Simulation summary

[PBEsol+SOC] monoclinic HgMgBa2O4 in P2/m, no. 10: calculated minimum direct band gap = 2.114 eV
[GW (G0W0 from HSE06)] Pb5ZnSe6 in C2/m, +3% uniaxial strain along [001], other dimensions held: calculated minimum direct band gap = 1.168 eV
[mBJ] CsSbN2 in Fd-3m: calculated minimum direct band gap = 0.956 eV
[TASK] hexagonal LiO in P6_3/mmc, no. 194, ε_[1-100] = +0.75%, uniaxial: calculated minimum direct band gap = 3.727 eV [experiment: unstrained LiO (P63/mmc): optical gap 3.0 eV (powder, 295 K, UV/Vis diffuse reflectance)]